DFT results

| crystal | space group | functional | result | measured |
|---|---|---|---|---|
| CrMnBi2O6 | P1 | r2SCAN+U | slope of Eg versus pressure 0.1 meV/GPa; theoretical hydrostatic deformation potential of the gap (dE_g/dlnV) -0.01 eV; theoretical direct band gap deformation potential ∂Eg,dir/∂ln V -0.38 eV; volume scaling exponent of the magnetic moment 0.14; bulk modulus 108 GPa | - |
| Ru4Sr5O15 | P-3c1 | DFT (r2SCAN) | slope of Eg versus pressure -23.6 meV/GPa; theoretical hydrostatic deformation potential of the gap (dE_g/dlnV) 3.08 eV; theoretical direct band gap deformation potential ∂Eg,dir/∂ln V 3.08 eV; volume scaling exponent of the magnetic moment 0.49; bulk modulus 130 GPa | - |
| CuSiF6·4H2O | P21/c | r2SCAN+rVV10 | slope of Eg versus pressure -23.2 meV/GPa; theoretical hydrostatic deformation potential of the gap (dE_g/dlnV) 0.72 eV; theoretical direct band gap deformation potential ∂Eg,dir/∂ln V 0.79 eV; volume scaling exponent of the magnetic moment 0.00; bulk modulus 30.9 GPa | - |
| LaTa3O9 | C2/m | DFT (r2SCAN) | slope of Eg versus pressure 10.5 meV/GPa; theoretical hydrostatic deformation potential of the gap (dE_g/dlnV) -2.33 eV; bulk modulus 221 GPa | - |
| BiBaIO6 | P312 | DFT (r2SCAN) | slope of Eg versus pressure 22.6 meV/GPa; theoretical hydrostatic deformation potential of the gap (dE_g/dlnV) -1.41 eV; theoretical direct band gap deformation potential ∂Eg,dir/∂ln V -1.41 eV; bulk modulus 62.4 GPa | - |
| BaRh2Si9 | C2/c | DFT (r2SCAN) | slope of Eg versus pressure -1.1 meV/GPa; theoretical hydrostatic deformation potential of the gap (dE_g/dlnV) 0.13 eV; theoretical direct band gap deformation potential ∂Eg,dir/∂ln V -1.14 eV; bulk modulus 119 GPa | - |
| caesium selenocyanate (CsSeCN) | Pnma | r2SCAN+rVV10 | slope of Eg versus pressure -95.1 meV/GPa; theoretical hydrostatic deformation potential of the gap (dE_g/dlnV) 1.53 eV; theoretical direct band gap deformation potential ∂Eg,dir/∂ln V 1.56 eV; bulk modulus 16.1 GPa | - |
| Al2Mg5Ca6Si11O36 | P1 | DFT (r2SCAN) | slope of Eg versus pressure 58.6 meV/GPa; theoretical hydrostatic deformation potential of the gap (dE_g/dlnV) -6.93 eV; bulk modulus 118 GPa | - |
| europic fluoride (EuF3) | Pnma | DFT (r2SCAN) | slope of Eg versus pressure -2.4 meV/GPa; theoretical hydrostatic deformation potential of the gap (dE_g/dlnV) 0.29 eV; theoretical direct band gap deformation potential ∂Eg,dir/∂ln V 0.02 eV; volume scaling exponent of the magnetic moment 0.04; bulk modulus 119 GPa | - |
| ZrAgGe2O7 | C2 | DFT (r2SCAN) | slope of Eg versus pressure 7.7 meV/GPa; theoretical hydrostatic deformation potential of the gap (dE_g/dlnV) -1.05 eV; theoretical direct band gap deformation potential ∂Eg,dir/∂ln V -1.52 eV; volume scaling exponent of the magnetic moment -0.04; bulk modulus 137 GPa | - |
| V2Co2GaSb | I-42d | DFT (r2SCAN) | slope of Eg versus pressure 1.9 meV/GPa; theoretical hydrostatic deformation potential of the gap (dE_g/dlnV) -0.33 eV; theoretical direct band gap deformation potential ∂Eg,dir/∂ln V -0.33 eV; bulk modulus 172 GPa | - |
| FeGeF4 | C2/c | r2SCAN+U+rVV10 | slope of Eg versus pressure -113 meV/GPa; theoretical hydrostatic deformation potential of the gap (dE_g/dlnV) 1.84 eV; theoretical direct band gap deformation potential ∂Eg,dir/∂ln V 1.85 eV; volume scaling exponent of the magnetic moment 0.00; bulk modulus 16.3 GPa | - |
| TiMn3Ca2Sr2O12 | Pm | r2SCAN+U | slope of Eg versus pressure 26.3 meV/GPa; theoretical hydrostatic deformation potential of the gap (dE_g/dlnV) -4.93 eV; theoretical direct band gap deformation potential ∂Eg,dir/∂ln V -4.92 eV; volume scaling exponent of the magnetic moment 0.53; bulk modulus 187 GPa | - |
| FeYF6 | R-3 | r2SCAN+U | slope of Eg versus pressure -125 meV/GPa; theoretical hydrostatic deformation potential of the gap (dE_g/dlnV) 0.74 eV; theoretical direct band gap deformation potential ∂Eg,dir/∂ln V 0.78 eV; volume scaling exponent of the magnetic moment 0.00; bulk modulus 5.9 GPa | - |
| MnLa2N3 | Immm | DFT (r2SCAN) | slope of Eg versus pressure -12.1 meV/GPa; theoretical hydrostatic deformation potential of the gap (dE_g/dlnV) 1.77 eV; theoretical direct band gap deformation potential ∂Eg,dir/∂ln V 1.93 eV; volume scaling exponent of the magnetic moment 0.45; bulk modulus 147 GPa | - |
| kovdorskite (Mg2(PO4)(OH)·3H2O) | - | DFT (r2SCAN) | slope of Eg versus pressure 95.4 meV/GPa; theoretical hydrostatic deformation potential of the gap (dE_g/dlnV) -5.19 eV; theoretical direct band gap deformation potential ∂Eg,dir/∂ln V -5.19 eV; bulk modulus 54.4 GPa | - |
| PdSr4O6 | R-3c | DFT (r2SCAN) | slope of Eg versus pressure 3.8 meV/GPa; theoretical hydrostatic deformation potential of the gap (dE_g/dlnV) -0.39 eV; theoretical direct band gap deformation potential ∂Eg,dir/∂ln V -0.39 eV; bulk modulus 103 GPa | - |
| monoclinic silicon diphosphate | P21/c | DFT (r2SCAN) | slope of Eg versus pressure 81.6 meV/GPa; theoretical hydrostatic deformation potential of the gap (dE_g/dlnV) -5.60 eV; theoretical direct band gap deformation potential ∂Eg,dir/∂ln V -5.60 eV; bulk modulus 68.6 GPa | - |
| Ag2SrF6 | Cmcm | DFT (r2SCAN) | slope of Eg versus pressure 14.0 meV/GPa; theoretical hydrostatic deformation potential of the gap (dE_g/dlnV) -0.51 eV; theoretical direct band gap deformation potential ∂Eg,dir/∂ln V -0.41 eV; volume scaling exponent of the magnetic moment 0.07; bulk modulus 36.4 GPa | - |
| Ag4CaF6 | P1 | DFT (r2SCAN) | slope of Eg versus pressure -13.6 meV/GPa; theoretical hydrostatic deformation potential of the gap (dE_g/dlnV) 0.89 eV; theoretical direct band gap deformation potential ∂Eg,dir/∂ln V 0.03 eV; bulk modulus 65.3 GPa | - |
| Y3CeS6 | P21/m | DFT (r2SCAN) | slope of Eg versus pressure -69.9 meV/GPa; theoretical hydrostatic deformation potential of the gap (dE_g/dlnV) 5.15 eV; theoretical direct band gap deformation potential ∂Eg,dir/∂ln V 5.22 eV; volume scaling exponent of the magnetic moment 0.21; bulk modulus 73.8 GPa | - |
| HgReO4 | P21/c | r2SCAN+rVV10 | slope of Eg versus pressure -113 meV/GPa; theoretical hydrostatic deformation potential of the gap (dE_g/dlnV) 2.78 eV; theoretical direct band gap deformation potential ∂Eg,dir/∂ln V 2.78 eV; bulk modulus 24.7 GPa | - |
| SnZn3Cs2As4 | C222 | r2SCAN+rVV10 | slope of Eg versus pressure 21.3 meV/GPa; theoretical hydrostatic deformation potential of the gap (dE_g/dlnV) -0.68 eV; theoretical direct band gap deformation potential ∂Eg,dir/∂ln V -1.07 eV; bulk modulus 31.8 GPa | - |
| ZnRuSbO6 | P42nm | DFT (r2SCAN) | slope of Eg versus pressure -5.4 meV/GPa; theoretical hydrostatic deformation potential of the gap (dE_g/dlnV) 1.07 eV; theoretical direct band gap deformation potential ∂Eg,dir/∂ln V 1.07 eV; volume scaling exponent of the magnetic moment 0.24; bulk modulus 197 GPa | - |
| beta-NaLiSO4 | P31c | DFT (r2SCAN) | slope of Eg versus pressure 85.4 meV/GPa; theoretical hydrostatic deformation potential of the gap (dE_g/dlnV) -3.71 eV; theoretical direct band gap deformation potential ∂Eg,dir/∂ln V -3.71 eV; bulk modulus 43.5 GPa | - |
| ZrS2 | R-3m | r2SCAN+rVV10 | slope of Eg versus pressure -181 meV/GPa; theoretical hydrostatic deformation potential of the gap (dE_g/dlnV) 4.94 eV; theoretical direct band gap deformation potential ∂Eg,dir/∂ln V 3.75 eV; bulk modulus 27.3 GPa | ZrS2 (P-3m1): bulk modulus 32.7 GPa (powder, synchrotron XRD without pressure medium) |
| RbSiH3 | P21/m | DFT (r2SCAN) | slope of Eg versus pressure -168 meV/GPa; theoretical hydrostatic deformation potential of the gap (dE_g/dlnV) 1.97 eV; theoretical direct band gap deformation potential ∂Eg,dir/∂ln V 2.05 eV; bulk modulus 11.7 GPa | - |
| CuGaF6 | R-3 | DFT (r2SCAN) | slope of Eg versus pressure 29.3 meV/GPa; theoretical hydrostatic deformation potential of the gap (dE_g/dlnV) -1.39 eV; theoretical direct band gap deformation potential ∂Eg,dir/∂ln V -1.35 eV; volume scaling exponent of the magnetic moment -0.08; bulk modulus 47.4 GPa | - |
| monoclinic copper(II) niobate | P21/c | DFT (r2SCAN) | slope of Eg versus pressure -43.3 meV/GPa; theoretical hydrostatic deformation potential of the gap (dE_g/dlnV) 5.00 eV; theoretical direct band gap deformation potential ∂Eg,dir/∂ln V 4.84 eV; volume scaling exponent of the magnetic moment 0.07; bulk modulus 116 GPa | - |
| CdSbS2Cl | Pnma | DFT (r2SCAN) | slope of Eg versus pressure 40.8 meV/GPa; theoretical hydrostatic deformation potential of the gap (dE_g/dlnV) -1.41 eV; theoretical direct band gap deformation potential ∂Eg,dir/∂ln V -1.86 eV; bulk modulus 34.5 GPa | - |
| Na2CaHgSb2 | Pmc21 | r2SCAN+rVV10 | slope of Eg versus pressure 57.7 meV/GPa; theoretical hydrostatic deformation potential of the gap (dE_g/dlnV) -2.01 eV; theoretical direct band gap deformation potential ∂Eg,dir/∂ln V -2.07 eV; bulk modulus 34.8 GPa | - |
| AgCuSr2Sb2 | P-6m2 | r2SCAN+rVV10 | slope of Eg versus pressure -30.6 meV/GPa; theoretical hydrostatic deformation potential of the gap (dE_g/dlnV) 1.48 eV; theoretical direct band gap deformation potential ∂Eg,dir/∂ln V -1.44 eV; bulk modulus 48.6 GPa | - |